DFT results

According to LAK, MgTaCo4Ga2 (space group P4/mmm) (remark: doubtful: it includes the strain energy of another functional's geometry) has an enthalpy of formation of -0.08 eV atom⁻¹.
According to HSE06+D3, monoclinic InAlCl6 (space group No. 5) (+0.5% axial strain in the [100] direction) has a cell volume per atom of 25.4 Å3/atom.
Experiment gives Y2O3 (Ia-3) a bulk modulus of 145 GPa. According to HSE06, A-type Y2O3 (space group P-3m1) has a bulk modulus B_0 of 151 GPa.
At the MACE-MPA-0 (machine-learned potential) level, trigonal Rb2LiCrI6 (space group No. 164) (remark: without LO-TO splitting) shows a highest-frequency Γ mode without LO–TO splitting of 293 cm-1.
In experiments on SnO2 (Pbcn), the band gap is 3.74 eV (film, optical transmission). At the r2SCAN level, alpha-PbO2-type stannic oxide (-1.2% axial strain in the [001] direction) shows a calculated E_g (direct) of 2.097 eV.
At the LDA level, trigonal PdAg2Cu3Sn6 (space group No. 156) (+2% axial strain in the [0001] direction) shows a density of states N(E) averaged over approximately E_F ± 0.4 eV of 0.373 states/eV per atom.
At the r2SCAN level, tetragonal LaLuAl2O6 (space group No. 123) shows an enthalpy of formation of -3.50 eV atom⁻¹.
At the PBEsol level, B11 TiAg (space group P4/nmm) (-1.6% uniaxial strain along [110]) (remark: doubtful) shows a density of states N(E) averaged over approximately E_F ± 0.2 eV of 0.494 states/eV per atom and a Fermi velocity averaged over the Fermi surface of 3.401 10⁵ m/s.
According to WC, rhombohedral potassium niobium oxide (space group No. 160) ((11-20) biaxial strain, ε_∥ = -4.5%, ε_⊥ = 0) has a calculated E_g (direct) of 2.506 eV.
According to PET-OMat-S (machine-learned potential), triclinic Y3GaSe4S2 (space group No. 1) ((001)-plane biaxial strain: +1.2%) has a cell volume per atom of 25.6 Å3/atom.
At the PBEsol level, hexagonal UAgAl (space group No. 194) shows a density of states N(E) averaged over approximately E_F ± 0.2 eV of 1.382 states/eV per atom, a spin polarization ratio near the Fermi energy of 44.54 %, a Voigt–Reuss–Hill shear modulus of 59.97 GPa, an aggregate Young's modulus Y (VRH) of 151.5 GPa, an elastic modulus C11 of 188.9 GPa and an elastic modulus C12 of 86.00 GPa.
As measured, Cd0.8Zn0.2O (alloy, Fm-3m) has an optical gap of 2.52 eV (film, Optical gap). At the HSE06 level, Cd4ZnO5 (space group R3m) (at 8 GPa) shows a calculated E_g (direct) of 1.014 eV.
According to r2SCAN, La4Ru4AlGa (space group C2) (+2.4% biaxial strain in the (100) plane, other dimensions held) has a mean NN distance of 2.600 Å, a distance from ruthenium to the closest atom in its first coordination shell of 2.573 Å and a first-shell Ru bond distance (max.) of 3.296 Å.
According to LDA (VWN), HfPt2Se6 (space group C2/m) has a calculated energy band gap of 0.39 eV.
According to PBEsol, Mn4SnSb3 (space group P-6m2) (spins parallel) has a net magnetic moment μ of 1.38 μ_B/atom.
At the r2SCAN+D3(BJ) level, orthorhombic LiCaCl3 (space group No. 36) shows an electron effective mass m* of 1.21 m0.